Simulation summary

Crystal	Symmetry	System	Functional	Remark	Highest optical phonon frequency at Γ [cm⁻¹]	experiment
trigonal Sc3C2	P-3m1	-	r2SCAN	without LO-TO splitting	614	-
monoclinic CdTlFCl2	P2_1/m	-	r²SCAN+rVV10	without LO-TO splitting	352	-
B1 TaC	-	+3% uniaxial strain along [111], other dimensions held	N12	without LO-TO splitting	562	-
CsYHgF6	P312	+2% uniaxial strain along [0001], other dimensions held	r2SCAN	without LO-TO splitting	443	-
InAl4PAs4	R3m	+1.5% uniaxial strain along [0001], other dimensions held	PBEsol	without LO-TO splitting	418	-
monoclinic Ga2S2Se	Cc	-3% biaxial strain in the (001) plane, other dimensions held	Hartree-Fock	without LO-TO splitting	436	-
C40 VSi2	-	-	HSE06	without LO-TO splitting	449	-
tetragonal ordered Mg0.5Zn0.5O	P-4m2	-	PBEsol	without LO-TO splitting	531	-
half-Heusler PtHfGe	-	-	PET-OMAD-S (machine-learned potential)	without LO-TO splitting	181	-
hexagonal In3AsO4	P6_3	-	SevenNet-0 (machine-learned potential)	without LO-TO splitting	697	-
trigonal Ga4N3P	P3m1	-	r2SCAN	without LO-TO splitting	669	-
monoclinic PbCl2	P2_1/m	+1% biaxial strain in the (100) plane	r2SCAN	without LO-TO splitting	191	-
Cs2NaInI4	P2/m	+1% biaxial strain in the (001) plane	r2SCAN	without LO-TO splitting	103	-
monoclinic Ag3WNbTa	Pm	-	PBEsol	without LO-TO splitting	206	-
monoclinic NaCl2	C2/m	-	BEEF-vdW	without LO-TO splitting	423	-
Cd2SiO4	I-42d	-	r2SCAN	without LO-TO splitting	914	-
rhombohedral Au2PtBa3As3	R32	-	PBEsol	without LO-TO splitting	208	-
monoclinic SnGe5S2Te4	Cm	+1% uniaxial strain along [100]	r2SCAN	without LO-TO splitting	227	-
Sn2Se3S	Fmm2	-	vdW-DF-C09	without LO-TO splitting	326	-
hexagonal HfS2	P6_3mc	-	r²SCAN+rVV10	without LO-TO splitting	335	HfS2 (1T, P-3m1): highest zone-centre phonon = 337.4 cm⁻¹ (single crystal, 300 K, Raman scattering)
CuIn2SbSe2	I-4m2	on the lattice of CuIn2AsSe2	r2SCAN	without LO-TO splitting	223	-
tetragonal ZnCN2	I-42d	at 6 GPa	HSE06	without LO-TO splitting	2180	-
Bi4Sb2S3	P-3m1	+1.5% biaxial strain in the (0001) plane	PET-OMat-S+D3(BJ) (machine-learned potential)	without LO-TO splitting	204	-
tetragonal MoYSi	P4/nmm	-	HSE06	without LO-TO splitting	359	-